We ran MEAM (force field) on FePt3 (No. 123) (-0.8% uniaxial strain along [001]) and found that its V/N is 14 Å³/atom. In the lab, unstrained FePt3 (Pm-3m) shows a volume of 14.42 Å³/atom (diffraction).

We ran PBEsol on purple plague (AuAl2) and found that its V/N is 18 Å³/atom. When AuAl2 (Fm-3m) is measured, the volume is 18.00 Å³/atom (diffraction).

We ran PBE on Fe3CoNi2 (C2/m) (+1% uniaxial strain along [001]) and found that its V/N is 11 Å³/atom.

When ordered Sn0.25Ge1.75Pb (No. 8) is calculated with PBEsol, the V/N is 29 Å³/atom.

When VCl2 (C2/m) (-3% biaxial strain in the (001) plane) is calculated with PET-OMat-S+D3(BJ) (machine-learned potential) (remark: doubtful: it relaxed to a cell whose proportions differ from the given one's by over 8%), the V/N is 20 Å³/atom.

When RuCoPtSi6 (No. 107) is calculated with PBE, the V/N is 15 Å³/atom.

We ran LDA on wurtzite BP (P63mc) and found that its V/N is 12 Å³/atom. When BP (F-43m) is measured, the volume is 11.77 Å³/atom (diffraction).

We ran MACE-MPA-0+D3(BJ) (machine-learned potential) on Ba2SrTi3O9 (No. 6) (-2.4% biaxial strain in the (001) plane) and found that its V/N is 13 Å³/atom.

When ordered Rb0.4K0.6Cl (No. 12) (-1% biaxial strain in the (001) plane) is calculated with SevenNet-0+D3(BJ) (machine-learned potential), the V/N is 28 Å³/atom.

When AgPbAs (P42/mmc) is calculated with AM05, the V/N is 28 Å³/atom.

We ran PBE on Zn6SeTe5 (P-3m1) and found that its V/N is 24 Å³/atom.

When Co7PtPd6 (P4/mmm) is calculated with PBEsol, the V/N is 13 Å³/atom.

When Na2AlBC2 (P-6m2) (at 4 GPa) is calculated with LAK, the V/N is 12 Å³/atom.

When TaCoAl10 (No. 148) (-0.8% biaxial strain in the (0001) plane) is calculated with EAM (force field) (remark: doubtful: it relaxed to a cell whose proportions differ from the given one's by over 8%), the V/N is 16 Å³/atom.

When Sc2TaVAl2As2 (No. 6) (at 3 GPa) is calculated with PBEsol, the V/N is 16 Å³/atom.

When KYAg10 (P6/mmm) (+0.8% uniaxial strain along [1-100]) is calculated with PET-OMAD-S (machine-learned potential), the V/N is 20 Å³/atom.

When ordered ZrS0.5Se0.5Te (No. 156) is calculated with PBE+D3(BJ), the V/N is 26 Å³/atom.

When BaSe2 (No. 63) is calculated with PBE, the V/N is 37 Å³/atom. When BaSe2 (C2/c) is measured, the volume is 33.10 Å³/atom (diffraction).

We ran TPSS on hcp Hf (P63/mmc) and found that its V/N is 22 Å³/atom. When Hf (P63/mmc) is measured, the volume is 22.38 Å³/atom (diffraction).

When SiO2 (No. 15) is calculated with non-SCC DFTB (tight binding), the V/N is 14 Å³/atom. In experiments on it, the volume is 17.22 Å³/atom (diffraction).

When rock-salt SrTe (No. 225) is calculated with r2SCAN, the V/N is 38 Å³/atom.

When Tm3Eu2Pt3 (No. 193) is calculated with PBE+U, the V/N is 25 Å³/atom.

We ran PBEsol on TiAl (No. 187) (at 8 GPa) and found that its V/N is 15 Å³/atom.

When TiIrPd2Si4 (No. 6) is calculated with PBEsol, the V/N is 14 Å³/atom.

When w-BN (No. 186) (+1.2% uniaxial strain along [1-100]) is calculated with PET-OMAD-S (machine-learned potential), the V/N is 6 Å³/atom. Experiment gives unstrained BN (F-43m) a volume of 5.91 Å³/atom (diffraction).

When Ni2PtCuAl2 (No. 115) (at 5 GPa) is calculated with LDA, the V/N is 14 Å³/atom.

We ran PBEsol on Ta5TiC6 (No. 65) (+0.75% uniaxial strain along [100]) and found that its V/N is 11 Å³/atom.

We ran PET-OMAD-S (machine-learned potential) on Pt4GeSi3 (Cmc21) (+1% biaxial strain in the (001) plane) and found that its V/N is 15 Å³/atom.

We ran PET-OMAD-S (machine-learned potential) on ordered Ge0.25Si0.75 (No. 8) (-2% biaxial strain in the (001) plane) and found that its V/N is 20 Å³/atom.

When YSc2InN4 (Pmmm) is calculated with PBEsol, the V/N is 12 Å³/atom.

We ran PBE+D3(BJ) on bcc Cu and found that its V/N is 11 Å³/atom. Experiment gives Cu (Fm-3m) a volume of 11.81 Å³/atom (diffraction).

When NbW (No. 65) is calculated with PET-OMAD-S (machine-learned potential), the V/N is 17 Å³/atom.